First-principles data

Ni2SiO4 in Fd-3m (at 10 GPa) was studied in HLE17, where its largest spin moment on one atom equals 1.593 μB. As measured, Ni2SiO4 (Pnma) at ambient pressure has an ordered moment of 2.08 μB (for Ni, 2 K, neutron powder diffraction).
C10H6Cl2N2S2 in P-1 was studied in rVV10, where its lowest optical phonon at the zone centre (negative if imaginary) equals 52.18 cm⁻¹.
CuSrO2 in Cmcm (under uniaxial strain of -3.6% in the [001] direction) was studied in LDA, where its density of states within about 0.2 eV of the Fermi level equals 0.177 states/eV per atom.
CdAs2S4 in R-3m was studied in PET-MAD-S 1.6+D3(BJ) (machine-learned potential), where its shear modulus (Hill average) equals 18.98 GPa, its Young's modulus (Hill average) equals 49.75 GPa, its elastic constant C11 equals 94.73 GPa, its elastic constant C12 equals 54.95 GPa, its elastic constant C13 equals 21.42 GPa and its elastic constant C33 equals 48.41 GPa.
Pd9CoFe2 in P4/mmm (applied [001]–[100] shear of +4.5%) was studied in r²SCAN, where its net moment equals 1.01 μB per atom.
SnCo in Pm-3m was studied in HSE06, where its volume equals 15.6 Å³ per atom.
Within evGW0@r2SCAN, BiInRb2I6 in Fm-3m is found to have a calculated band gap of 1.14 eV.
Ru2YGeSi in I4mm was studied in SevenNet-0 (machine-learned potential) (remark: without LO-TO splitting), where its top optical phonon equals 336 cm⁻¹.
Within LDA, SnBrI in Pnma is found to have a hole mass (harmonic mean over directions) of 0.446 m_e, a shear modulus (Hill average) of 11.01 GPa, a Young's modulus (Hill average) of 28.00 GPa and a Poisson's ratio (Hill average) of 0.271.
Within PBEsol, NaAs3O4I2 in Amm2 (P = 4 GPa) is found to have a mean electron mass of 0.28 electron masses.
Al2ZnTa in P4/mmm was studied in HSE06, where its energy of formation equals -0.20 eV per atom.
BiAg3Se4 in I-42m (+2.4% (001) biaxial strain, out-of-plane dimension fixed) was studied in HSE06, where its density of states within about 0.2 eV of the Fermi level equals 0.203 states/eV per atom.
CuAu-ordered CuInS2 in P-4m2 (+0.8% biaxial strain in the (001) plane) was studied in rMS-RPBEl, where its energy relative to the unstrained cell equals 0.376 meV/atom and its mean in-plane stress, positive in tension equals 0.578 GPa.
Within HSE06, stannite copper cadmium germanium selenide (+2.4% strain along the [110] axis, no transverse cell relaxation) is found to have a calculated smallest direct gap of 0.773 eV. When unstrained Cu2CdGeSe4 (tetragonal stannite, I-42m) is measured, the band gap is 1.2 eV (single crystal, 300 K, optical absorption).
Within PET-OMat-S+D3(BJ) (machine-learned potential), ZnO2 in Pa-3 (+3% uniaxial strain along [110]) is found to have an energy relative to the unstrained cell of 4.033 meV/atom and a uniaxial stress, positive in tension of 4.373 GPa.
Within PBEsol, PbSnCs2Se6 in P1 (biaxially strained by -1% in the (001) plane) is found to have a mean electron mass of 0.51 electron masses.
VCuF6 in R-3 was studied in HSE06, where its mean electron mass equals 2.28 electron masses.
Within r²SCAN, SnPb2SSe2 in Imm2 is found to have a lattice constant a of 4.277 Å, a lattice constant b of 6.059 Å, a lattice constant c of 12.94 Å, a density of 7.162 g/cm³ and a mean distance to the nearest neighbour of 2.939 Å.
Within PET-MAD-S 1.6 (machine-learned potential), ordered In0.25Ga0.75P0.75Sb0.25 in P3m1 is found to have an elastic constant C44 of 31.48 GPa, a Poisson's ratio (Hill average) of 0.263, a Vickers hardness (empirical estimate) of 5.586 GPa, a longitudinal speed of sound in a polycrystal of 4.937 km/s, a transverse speed of sound in a polycrystal of 2.798 km/s and an elastic Debye temperature of 322.6 K.
Co3Si in P6_3/mmc (under uniaxial strain of +3% in the [1-100] direction) was studied in r²SCAN, where its volume equals 10.3 Å³ per atom.
Within GW (G0W0@HSE06), MgCdZn4Te6 in P3m1 is found to have a calculated band gap of 2.30 eV.
Within PBEsol, Ag5Co in Cmmm (remark: not the ground state) is found to have an energy of formation of 0.25 eV per atom.
W4CuAgGa2 in Pm (+3% biaxial strain in the (001) plane) was studied in PBEsol, where its density of states within about 0.2 eV of the Fermi level equals 0.470 states/eV per atom, its energy relative to the unstrained cell equals 24.24 meV/atom and its mean in-plane stress, positive in tension equals 7.411 GPa.
Within r²SCAN, Ba3Mn2FeO9 in P3m1 is found to have a density of states within about 0.4 eV of the Fermi level of 0.457 states/eV per atom, a spin polarisation near the Fermi level of 30.55 % and a largest spin moment on one atom of 3.565 μB.
Within r²SCAN, MgHg3Se4 in Pc is found to have a lattice constant a of 7.499 Å, a lattice constant b of 8.660 Å, a lattice constant c of 7.518 Å, a density of 6.800 g/cm³, a mean distance to the nearest neighbour of 2.627 Å and a β of the conventional cell of 109.6 °.
Within PBEsol+DMFT, Mo5Mn4Nb in P4/mmm (remark: doubtful: the result may owe much to the strain of another method's geometry) is found to have a largest lasting moment of a d shell in the paramagnet of 1.472 μB, a largest instantaneous moment of a d shell of 2.416 μB and a mass enhancement of the quasiparticles of 2.517.
Within r²SCAN, Al6Ni4CoIr in I4mm is found to have an energy of formation of -0.70 eV per atom.
Within PET-OMat-S (machine-learned potential), Sr2Pt6Sn in C2/m is found to have a shear modulus (Hill average) of 42.15 GPa, a Young's modulus (Hill average) of 113.0 GPa, a Poisson's ratio (Hill average) of 0.341, a longitudinal speed of sound in a polycrystal of 3.633 km/s, a transverse speed of sound in a polycrystal of 1.787 km/s and an elastic Debye temperature of 218.4 K.
MgK2SiTeSe3 in Cm (on the lattice of MgTl2SiTeSe3) was studied in r²SCAN, where its mean electron mass equals 0.53 electron masses.
BaAgAl6 in P4/mmm (on the lattice of BaAgZn6) was studied in HSE06, where its density of states within about 0.2 eV of the Fermi level equals 0.210 states/eV per atom.
Within LDA, Ni7W in Fm-3m (remark: doubtful) is found to have a largest spin moment on one atom of 0.000 μB.
Pb3GaMn4 in R3 was studied in PBEsol+DMFT, where its largest lasting moment of a d shell in the paramagnet equals 3.720 μB and its largest instantaneous moment of a d shell equals 3.821 μB.